AgGe3S8F48 (space group C2/m) was studied in r2SCAN+rVV10, where its volume equals 14.0 Å³ per atom. GdCoGa2 (space group Cmmm) was studied in r2SCAN, where its volume equals 18.2 Å³ per atom. chalcopyrite BeSiAs2 was studied in HSE06+D3, where its volume equals 18.1 Å³ per atom. tetradymite Bi2Te2S was studied in r2SCAN+rVV10, where its volume equals 32.0 Å³ per atom. In the lab, Bi2Te2S (R-3m) shows a volume of 32.48 Å³/atom (diffraction). Within r2SCAN, schafarzikite-type ZnSb2O4 is found to have an energy of a vacancy of O in a face of 3.46 eV. Within r2SCAN+D4, V2O2(OH)3 (space group Cm) is found to have a volume of 8.5 Å³ per atom. Within HSE06, Cd2ZnS3 (space group Cc) is found to have a calculated band gap of 2.44 eV. Ba3AgCr4(PO4)8 (space group P1) was studied in r2SCAN+U, where its net moment equals 0.15 μB per atom. Within r2SCAN, TlSb(PO4)2 (space group P-3) is found to have an electronic permittivity by r2SCAN of 3.08. FeCrTeO6 (space group P42nm) was studied in HSE06, where its calculated band gap equals 2.81 eV. Ge(CH5PO3N2)3(HPO3)(NH2)2 (space group P1) was studied in HSE06+D3, where its calculated band gap equals 5.08 eV. Within r2SCAN, Cr3RhN (space group Pm-3m) (no spin) is found to have a density of 8.37 g/cm³, a cohesive energy of 4.22 eV/atom and a states at Fermi level of 1.385 per eV per atom.